Calculated properties

We ran PET-OMat-S (machine-learned potential) on intermetallic CoFe (Cmmm) and found that its mean atomic volume is 11.4 A^3/atom. In the lab, CoFe (Pm-3m) shows a volume of 11.66 Å³/atom (diffraction). When gallium aluminum arsenide (GaAl₃As₄) (Cc) is calculated with PBEsol, the mean atomic volume is 22.9 A^3/atom. When yttrium niobium oxide (Y₃NbO₇) (Cmmm) is calculated with PBE, the mean atomic volume is 13.6 A^3/atom. We ran rigid-ion Morse (force field) on GeSiO₄ (P6₃) (-2% biaxial strain in the (0001) plane) and found that its mean atomic volume is 18.3 A^3/atom. When In₅P₂As₃ (Imm2) (+1.5% biaxial strain in the (010) plane) is calculated with PET-OMat-S (machine-learned potential), the mean atomic volume is 28.9 A^3/atom. When lead zirconium titanium oxide (Pb₂ZrTiO₆) (Pmm2) is calculated with SevenNet-0 (machine-learned potential), the mean atomic volume is 14.5 A^3/atom. When Li2PbHfSe4 (Pmm2) (at 2 GPa) is calculated with WC, the mean atomic volume is 21.8 A^3/atom. We ran r2SCAN on yttrium gallium aluminum nitride (Y₃Ga₂Al₃N₈) (Pm) and found that its mean atomic volume is 13.2 A^3/atom. We ran PBEsol on CaCdAsCl (P-6m2) and found that its mean atomic volume is 27.9 A^3/atom. When tantalum oxide (Ta₂O₅) (I4/mmm) is calculated with PBE, the mean atomic volume is 19.0 A^3/atom. In the lab, Ta2O5 (Pmmm) shows a volume of 12.73 Å³/atom (diffraction). When rock-salt SnS (Fm-3m) is calculated with PBE, the mean atomic volume is 25.3 A^3/atom. In the lab, SnS (Fm-3m) shows a volume of 24.39 Å³/atom (diffraction). When W₂Se₃S (Cm) is calculated with r2SCAN+rVV10, the mean atomic volume is 20.1 A^3/atom. When In2Al3P2As3 (R3m) (at 4 GPa) is calculated with MACE-MPA-0+D3(BJ) (machine-learned potential), the mean atomic volume is 22.6 A^3/atom. We ran PBEsol on tungsten chromium oxide (WCrO₆) (P42₁2) and found that its mean atomic volume is 13.1 A^3/atom. We ran rev-vdW-DF2 on NiBN2 (P-6m2) and found that its mean atomic volume is 11.3 A^3/atom. When sodium tin nitride (NaSnN) (P6₃mc) (-3% uniaxial strain along [0001]) is calculated with PBEsol, the mean atomic volume is 16.9 A^3/atom. In experiments on unstrained NaSnN (P63mc), the volume is 17.44 Å³/atom (220 K, diffraction). When intermetallic W₃Ag (P2/m) is calculated with EAM (force field), the mean atomic volume is 16.6 A^3/atom. When potassium niobium oxide (KNbO₃) (Pm-3m) (+1% biaxial strain in the (001) plane) is calculated with PBEsol, the mean atomic volume is 12.9 A^3/atom. As measured, unstrained KNbO3 (P4mm) has a volume of 12.98 Å³/atom (diffraction). We ran PBEsol on intermetallic CoPt₂NiAl₄ (Amm2) (+4.5% biaxial strain in the (001) plane) and found that its mean atomic volume is 13.6 A^3/atom. We ran MACE-MPA-0+D3(BJ) (machine-learned potential) on W₂SeTe₃ (P3m1) (at 2 GPa) and found that its mean atomic volume is 22.6 A^3/atom. When indium gallium nitride (In₃GaN₄) (P-43m) (-0.75% biaxial strain in the (001) plane) is calculated with PET-OMat-S+D3(BJ) (machine-learned potential), the mean atomic volume is 14.5 A^3/atom. We ran PBE on intermetallic CoNiZnSn (P4mm) (+1.2% biaxial strain in the (001) plane) and found that its mean atomic volume is 14.0 A^3/atom. We ran PBE on Tl₂In₂IClBr₂ (P4mm) (-1.2% uniaxial strain along [110]) and found that its mean atomic volume is 35.1 A^3/atom. We ran PET-OMAD-S (machine-learned potential) on intermetallic Ti₆GaAl₅ (C2/m) and found that its mean atomic volume is 15.6 A^3/atom. When EuCO₃ (R3m) is calculated with MACE-MPA-0 (machine-learned potential), the mean atomic volume is 13.2 A^3/atom. We ran PBEsol on intermetallic Co₂PdMn (P2₁/m) and found that its mean atomic volume is 11.5 A^3/atom. When Ru (Im-3m) is calculated with rSCAN, the mean atomic volume is 13.9 A^3/atom. When Ru (P63/mmc) is measured, the volume is 13.57 Å³/atom (diffraction). We ran PBE on wurtzite InSb and found that its mean atomic volume is 36.5 A^3/atom. As measured, InSb (F-43m) has a volume of 33.85 Å³/atom (diffraction). When zinc arsenide (Zn₃As₂) (Pn-3m) (at 6 GPa) is calculated with RPBE (remark: doubtful: the pseudopotential, basis or grid may have caused an error), the mean atomic volume is 19.7 A^3/atom. In experiments on Zn3As2 (Pn-3m) at ambient pressure, the volume is 19.61 Å³/atom (diffraction). We ran PBE on β-Ti and found that its mean atomic volume is 17.3 A^3/atom. In the lab, it shows a volume of 17.68 Å³/atom (298 K, diffraction). When scandium titanium carbide (ScTi₃C₄) (Cmmm) (-1.5% biaxial strain in the (010) plane) is calculated with PET-MAD-S 1.6 (machine-learned potential), the mean atomic volume is 10.5 A^3/atom. We ran PBEsol on intermetallic NaPb (Pm-3m) and found that its mean atomic volume is 27.1 A^3/atom. Experiment gives NaPb (I41/acd) a volume of 31.04 Å³/atom (diffraction).